Simulation summary

Calculations on Ru2PdSi2 (No. 127) with PET-OMat-S (machine-learned potential) (remark: without LO-TO splitting) yield an ω_max(Γ) of 438 1/cm.
With DFT-PBEsol, we obtain for Mg2CdZn2Se5 (No. 119) (remark: without LO-TO splitting) an ω_max(Γ) of 333 1/cm.
Calculations on Cs2UO4 (No. 139) with DFT-r2SCAN (remark: without LO-TO splitting) yield an ω_max(Γ) of 668 1/cm.
With PET-OMat-S (machine-learned potential), we obtain for BaAg2GeSi (No. 107) (remark: without LO-TO splitting) an ω_max(Γ) of 282 1/cm.
Calculations on Co2TaAl (No. 123) with DFT-PBEsol (remark: without LO-TO splitting) yield an ω_max(Γ) of 350 1/cm.
Calculations on Nb2Sn (No. 139) with DFT-PBEsol (remark: without LO-TO splitting) yield an ω_max(Γ) of 215 1/cm.
With MACE-MPA-0 (machine-learned potential), we obtain for W2IrPt (Pmmm) (remark: without LO-TO splitting) an ω_max(Γ) of 164 1/cm.
In experiments on CS2 (Cmce) at ambient pressure, the highest zone-centre phonon is 1530 cm⁻¹ (ATR infrared). With MACE-MPA-0+D3(BJ) (machine-learned potential), we obtain for CS2 (No. 62) (pressure: 2 GPa) (remark: doubtful: it relaxed to a cell whose proportions differ from the given one's by over 8%; without LO-TO splitting) an ω_max(Γ) of 1543 1/cm.